Calculated properties

compound & space group & system & method & remark & result & expt. \\
\hline
PtVO4 & I41md & at 300 K & r²SCAN & - & lattice thermal conductivity 23 W/(m K); isotopically pure lattice thermal conductivity 23 W/(m K); lattice thermal conductivity in 100 nm grains 11 W/(m K); lattice thermal diffusivity 8.0 mm²/s; isochoric heat capacity 2.86 MJ/(m³ K); heat capacity weighted anharmonic linewidth percent of frequency 1.1 & - \\
monoclinic IrSiSe & P21/c, #14 & at T = 300 K & r²SCAN & - & lattice thermal conductivity (a) 21 W/(m K); lattice thermal conductivity (b) 27 W/(m K); lattice thermal conductivity (c) 26 W/(m K) & - \\
Cu2S & P43212 & at 300 K & r²SCAN & - & lattice thermal conductivity 1.1 W/(m K); isotopically pure lattice thermal conductivity 1.1 W/(m K); lattice thermal conductivity in 100 nm grains 0.91 W/(m K); lattice thermal diffusivity 0.41 mm²/s; isochoric heat capacity 2.66 MJ/(m³ K); heat capacity weighted anharmonic linewidth percent of frequency 6.3 & Cu2S (phase not stated): thermal conductivity 0.00418 W/(cm K), or 0.418 W/(m K) (293.2 K) \\
α-barium fluorozirconate & - & at T = 300 K & r²SCAN & - & lattice thermal conductivity (a) 1.2 W/(m K); lattice thermal conductivity (b) 0.85 W/(m K); lattice thermal conductivity (c) 1.2 W/(m K) & - \\
Cs3Fe2F9 & P63/mmc & at 300 K & r²SCAN+U & - & lattice thermal conductivity (a) 0.82 W/(m K); lattice thermal conductivity (b) 0.82 W/(m K); lattice thermal conductivity (c) 1.0 W/(m K) & - \\
monoclinic Mn3AlTe6 & Pm, #6 & at T = 300 K & r²SCAN+rVV10 & metallic, and in good metals electrons carry most of the heat; the lattice part leaves out scattering by electrons, so may be too high & lattice thermal conductivity 1.5 W/(m K); isotopically pure lattice thermal conductivity 1.6 W/(m K); lattice thermal conductivity in 100 nm grains 1.2 W/(m K); lattice thermal diffusivity 1.1 mm²/s; isochoric heat capacity 1.41 MJ/(m³ K); heat capacity weighted anharmonic linewidth percent of frequency 2.4 & - \\
monoclinic CrSbS4 & C2/m, #12 & at T = 300 K & r²SCAN+rVV10 & - & lattice thermal conductivity 19 W/(m K); isotopically pure lattice thermal conductivity 19 W/(m K); lattice thermal conductivity in 100 nm grains 9.4 W/(m K); lattice thermal diffusivity 11 mm²/s; isochoric heat capacity 1.75 MJ/(m³ K); heat capacity weighted anharmonic linewidth percent of frequency 0.75 & - \\
Sr3InCrO6 & R-3c & at 600 K & r²SCAN+U & - & lattice thermal conductivity 2.9 W/(m K); isotopically pure lattice thermal conductivity 2.9 W/(m K); lattice thermal conductivity in 100 nm grains 2.4 W/(m K); lattice thermal diffusivity 1.0 mm²/s; isochoric heat capacity 2.86 MJ/(m³ K); heat capacity weighted anharmonic linewidth percent of frequency 4.4 & - \\
K2CdPb & Cmcm & at 300 K & r²SCAN & - & lattice thermal conductivity 0.61 W/(m K); isotopically pure lattice thermal conductivity 0.61 W/(m K); lattice thermal conductivity in 100 nm grains 0.48 W/(m K); lattice thermal diffusivity 0.58 mm²/s; isochoric heat capacity 1.05 MJ/(m³ K); heat capacity weighted anharmonic linewidth percent of frequency 4.1 & - \\
tetragonal CuGa5S8 & P-42m, #111 & at T = 300 K & r²SCAN & - & lattice thermal conductivity (a) 11 W/(m K); lattice thermal conductivity (b) 11 W/(m K); lattice thermal conductivity (c) 7.5 W/(m K) & - \\
monoclinic InCr2F6 & C2, #5 & at T = 300 K & r²SCAN+U & - & lattice thermal conductivity 0.80 W/(m K); isotopically pure lattice thermal conductivity 0.80 W/(m K); lattice thermal conductivity in 100 nm grains 0.76 W/(m K); lattice thermal diffusivity 0.37 mm²/s; isochoric heat capacity 2.13 MJ/(m³ K); heat capacity weighted anharmonic linewidth percent of frequency 6.6 & - \\
ZnAlCrS4 & Imma & at 600 K & r²SCAN & - & lattice thermal conductivity (a) 7.0 W/(m K); lattice thermal conductivity (b) 7.9 W/(m K); lattice thermal conductivity (c) 7.3 W/(m K) & - \\
trigonal ordered Mg0.5Zn0.5O & P3m1, #156 & at T = 600 K & r²SCAN & - & lattice thermal conductivity (a) 5.1 W/(m K); lattice thermal conductivity (b) 5.1 W/(m K); lattice thermal conductivity (c) 3.8 W/(m K) & - \\
CsKNaSb & P-3m1 & at 300 K & r²SCAN+rVV10 & - & lattice thermal conductivity 0.73 W/(m K); isotopically pure lattice thermal conductivity 0.73 W/(m K); lattice thermal conductivity in 100 nm grains 0.58 W/(m K); lattice thermal diffusivity 0.73 mm²/s; isochoric heat capacity 1.00 MJ/(m³ K); heat capacity weighted anharmonic linewidth percent of frequency 3.5 & - \\
orthorhombic Cu3Al & Pmmn, #59 & at T = 600 K & r²SCAN & metallic, and in good metals electrons carry most of the heat; by r2SCAN, their part is 170 W/(m K) at 300 K; the lattice part leaves out scattering by electrons, so may be too high & lattice thermal conductivity (a) 3.3 W/(m K); lattice thermal conductivity (b) 3.5 W/(m K); lattice thermal conductivity (c) 3.1 W/(m K) & - \\
hexagonal molybdenum sulfoselenide & P-6m2, #187 & at T = 600 K & r²SCAN+rVV10 & - & lattice thermal conductivity (a) 34 W/(m K); lattice thermal conductivity (b) 34 W/(m K); lattice thermal conductivity (c) 0.80 W/(m K) & - \\
monoclinic NiPtS4 & P2/m, #10 & at T = 600 K & r²SCAN+rVV10 & - & lattice thermal conductivity (a) 30 W/(m K); lattice thermal conductivity (b) 45 W/(m K); lattice thermal conductivity (c) 4.2 W/(m K) & - \\
3R-tungsten(IV) selenide & R3m, #160 & at T = 300 K & r²SCAN+rVV10 & - & lattice thermal conductivity (a) 56 W/(m K); lattice thermal conductivity (b) 56 W/(m K); lattice thermal conductivity (c) 2.0 W/(m K) & WSe2 (P63/mmc): thermal conductivity 2.45 W/(m K) (along c, 295 K, time-domain thermoreflectance); WSe2 (phase not stated): thermal conductivity 40 W/(m K) (in the basal plane, 298 K, two-dimensional sample) \\
Cu2GaAlTe4 & I-4 & at 600 K & r²SCAN+rVV10 & - & lattice thermal conductivity 5.2 W/(m K); isotopically pure lattice thermal conductivity 5.3 W/(m K); lattice thermal conductivity in 100 nm grains 2.6 W/(m K); lattice thermal diffusivity 3.5 mm²/s; isochoric heat capacity 1.52 MJ/(m³ K); heat capacity weighted anharmonic linewidth percent of frequency 3.1 & - \\
tetragonal Cd2SnSiAs4 & I-42m, #121 & at T = 600 K & r²SCAN+rVV10 & - & lattice thermal conductivity 2.5 W/(m K); isotopically pure lattice thermal conductivity 2.5 W/(m K); lattice thermal conductivity in 100 nm grains 1.6 W/(m K); lattice thermal diffusivity 1.6 mm²/s; isochoric heat capacity 1.58 MJ/(m³ K); heat capacity weighted anharmonic linewidth percent of frequency 2.9 & - \\
orthorhombic NiCoGeO4 & Imma, #74 & at T = 300 K & r²SCAN+U & - & lattice thermal conductivity (a) 28 W/(m K); lattice thermal conductivity (b) 30 W/(m K); lattice thermal conductivity (c) 28 W/(m K) & - \\
triclinic KSmHP3O10 & P-1, #2 & at T = 300 K & r²SCAN & - & lattice thermal conductivity (a) 1.7 W/(m K); lattice thermal conductivity (b) 1.2 W/(m K); lattice thermal conductivity (c) 1.2 W/(m K) & - \\
olivine-type Ca2SnS4 & - & at T = 600 K & r²SCAN+rVV10 & - & lattice thermal conductivity (a) 1.3 W/(m K); lattice thermal conductivity (b) 1.9 W/(m K); lattice thermal conductivity (c) 2.1 W/(m K) & - \\
triclinic ZnInAlTeSe3 & P1, #1 & at T = 600 K & r²SCAN+rVV10 & - & lattice thermal conductivity 2.6 W/(m K); isotopically pure lattice thermal conductivity 2.6 W/(m K); lattice thermal conductivity in 100 nm grains 1.7 W/(m K); lattice thermal diffusivity 1.7 mm²/s; isochoric heat capacity 1.52 MJ/(m³ K); heat capacity weighted anharmonic linewidth percent of frequency 2.3 & - \\